Compound & Space group & Case & experimental value & Theory & Remark & Result \\
\hline
cerium-doped HfO$_2$, monoclinic P21/c polymorph, 6.25% cation-site doping & - & clamped to the polar phase's (001) plane at -3% biaxial strain, in its own lowest orientation, one quasi-random Hf30Ce2O64 cell & - & r2SCAN meta-GGA & not checked against measurements & total energy difference with respect to the Pca2_1 ferroelectric film -36.2 meV per formula unit \\
gaseous SiH2(OSiMe3) & - & name: dihydrido(trimethylsiloxo)silicon & - & r2SCAN-D4//ωB97X-D3(BJ) & not checked against measurements & vertical ionisation energy (VIE) 7.89 eV; adiabatic IE 6.83 eV; vertical electron affinity EA_v 0.44 eV; adiabatic electron affinity 1.15 eV; vertical detachment energy of the anion 1.90 eV \\
a-InGaZnO$_4$ at a low density of 5.53 g/cm³ & - & O atom (bonded to 1 Ga and 2 Zn; 3.55 Å from the defect) at interstitial H (charge +1; as a hydroxyl; nearest metals Ga at 2.3 Å, Zn at 2.6 Å, Zn at 2.9 Å, Zn at 3.6 Å and Zn at 3.6 Å) & - & LAK on r2SCAN geometries & such values missed their lab check; a learned potential made the glass; includes a lasting rearrangement of the glass & ¹⁷O quadrupole coupling C_Q (eQV_zz/h) 4.92 MHz \\
MgRuSn4 & I4/mcm & r2SCAN structure & - & r2SCAN with spin–orbit coupling & - & ballistic conductance per unit area across the (001) plane 0.233 ×10¹⁵ S/m²; ballistic conductance per unit area across the (100) plane 0.101 ×10¹⁵ S/m²; ballistic conductance per unit area across the (110) plane 0.110 ×10¹⁵ S/m²; ballistic conductance per unit area across the (101) plane 0.163 ×10¹⁵ S/m²; ballistic conductance per unit area across the (111) plane 0.150 ×10¹⁵ S/m² \\
In-Zn-O in the amorphous phase (In:Zn at. ratio 1:3) & - & O vacancy (charge +1; the missing O was bonded to 2 In and 2 Zn; nearest metals In at 2.0 Å, Zn at 2.4 Å, In at 2.5 Å, Zn at 2.7 Å and Zn at 2.8 Å) & - & LAK on r2SCAN geometries & not checked against measurements; a learned potential made the glass; it may ionize in a larger cell; this form is never the stable one in HSE06 & square root of the second central moment of the full EPR spectrum due to In, Ga and H hyperfine interactions 205.2 mT; root-mean-square width of the entire electron spin resonance spectrum arising from indium, gallium and hydrogen hyperfine interactions (neglecting the nucleus that broadens it most) 21.2 mT; fractional spin participation ratio in a supercell of approximately 150 atoms 0.079 \\
Li$_2$Pt & P6/mmm & - & a = 4.2, c = 2.655 Å (diffraction) & r2SCAN meta-GGA & the lattice has imaginary phonons at 295 K in one or more functionals & unit cell dimension a 4.169 angstrom; cell parameter along the c axis 2.658 angstrom \\
tetragonal (P42/nmc) Hf$_{0.25}$Zr$_{0.75}$O$_2$ with uncompensated O vacancies on 6.25% of the O sites & - & stress-free, one quasi-random Zr24Hf8O60 cell & - & HSE06 hybrid DFT & not checked against measurements & theoretical energy gap (counting any defect levels) 1.55 eV \\
amorphous In-Ga-Zn oxide (In:Ga:Zn = 10:1:1) & - & In atom (bonded to 6 O at 2.10 to 2.32 Å) (the higher in coupling of 2 such), defect-free, quenched sample 2 & - & r2SCAN meta-GGA & such values missed their lab check, which had only other elements; a learned potential made the glass & ¹¹⁵In nuclear quadrupole coupling constant (C_Q) 136 MHz; quadrupolar asymmetry 0.63 \\
the aqueous cleavage of the Hf-O bond of Hf(OH)3-OTi(OH)3 (a cluster model of doped or mixed HfO2) by H3PO4 & - & 3 further explicit waters, etchant at 1 mol/L, a path on which the metal first binds the new group & - & B3LYP-D4/C-PCM & this method missed its lab check; the metal has fewer neighbors than in many solids, so may react far more easily than its film; the metal may hold too few waters; ωB97M-V's barriers on metals are below measured ones; forms with a further bridge, which can be much lower, were left out & Gibbs free energy increase at 25 °C between the two points that define the ωB97M-V barrier 71.4 kJ mol⁻¹ \\
loss of one H atom from adsorbed CHC(O)CHC(C)O to the Mo(111) surface, leaving CC(O)CHC(C)O* and H* & - & - & - & non-spin-polarized r2SCAN+rVV10//rev-vdW-DF2 in VASP & the same calculation in rev-vdW-DF2 missed its lab check; these minima needn't be the lowest & E$_a$ (forward, from the last local minimum before the TS) 0.018 eV; E$_a$,rev from the local minimum directly following the TS 0.891 eV \\
the gas-phase dissociative ionization e⁻ + GaMe2Ph → GaMe2 + Ph⁺ + 2 e⁻ & - & - & - & PBE0-D3(BJ)//ωB97X-D3(BJ) & not checked against measurements & minimum energy thermochemically required for the reaction at 0 K 11.85 eV \\
Ir(CH$_2$CHCH$_2$)* ⟶ Ir* + CH$_2$CHCH$_2$* dissociation on the mixed Al/Ir-terminated (110) facet of IrAl & - & - & - & r2SCAN+rVV10//rev-vdW-DF2 & this method puts whole depositions too far uphill & ΔE$_r$ (each adsorbed species calculated separately) 0.64 eV \\
intact Al–O bond near the amorphous Al$_2$O$_3$/amorphous In$_3$GaZn$_2$O$_8$ interface & - & 2.8 Å into the amorphous Al2O3 from interface 2, total charge 0, reaction: Al-O + H2 → Al-H + H-O & - & HSE06 hybrid DFT & one path at one site in one model; not checked against measurements & ΔE$_{IS}$ vs. neutral site + H$_2$(g) 1.45 eV; apparent activation energy relative to the separated neutral site and gas-phase H$_2$ 2.01 eV \\
gas-phase reaction ScCp2Me → ScCp2 + Me & - & - & - & PBE0-D3(BJ) & not checked against measurements & bond dissociation enthalpy, ΔH_298 246.9 kJ mol⁻¹; ΔrS(298 K, 1 bar) 162 J/(mol K) \\
gas-phase reaction [Be(OEt)2]2 → 2 Be(OEt)2 & - & - & - & ωB97M-V//PBE0-D3(BJ) & not checked against measurements & 298 K dissociation enthalpy 235.7 kJ mol⁻¹; Gibbs free energy of reaction at 298 K and 1 bar 169 kJ mol⁻¹; Gibbs free energy of reaction at 500 K and 1 bar 123 kJ mol⁻¹; Gibbs free energy of reaction at 700 K and 1 bar 79 kJ mol⁻¹ \\
alpha-Al2O3 & R-3c & F on O's site, charge -1, F relaxed off the site, like an interstitial beside a vacancy, no free-carrier scattering, 1e20 defects/cm³, averaged over directions & - & r2SCAN + T-matrix and Boltzmann transport & this method missed its lab check on dopants that give free carriers; the defect's scattering is probably a little low & relative reduction in κ$_{ph}$ (300 K) 33 %; thermal resistivity increment ΔW (300 K) 13 m K/kW \\